DFT results

PtZrHfS6 (P3m1)
functional: HSE06+D3(BJ)
calculated energy gap: 1.19 eV

Cd3Sn3S2Te4 (Pm)
functional: HSE06
calculated energy gap: 0.00 eV

GaAg2Ca3 (P4/mmm), under biaxial strain of -2% in the (100) plane
functional: OFR2
calculated energy gap: 0.00 eV

LuYO3 (Pnma), under biaxial strain of -1.5% in the (100) plane
functional: PBE0
calculated energy gap: 6.97 eV

C10H8Br2I2Sb2Pt (P-1)
functional: HSE06+D3(BJ)
calculated energy gap: 0.00 eV

orthorhombic TiCdO3 (Pnma), +1.6% [001] uniaxial strain, lateral dimensions fixed
functional: GW (G0W0@PBE)
calculated energy gap: 3.51 eV
observed: unstrained TiCdO3 (Pnma): band gap = 2.8 eV (powder, diffuse reflectance)

TiS (P-6m2), under biaxial strain of +2.4% in the (11-20) plane
functional: PBEsol
calculated energy gap: 0.00 eV

AuAgZr6 (Pm-3), constrained to the Ti6AgAu lattice
functional: HSE06
calculated energy gap: 0.00 eV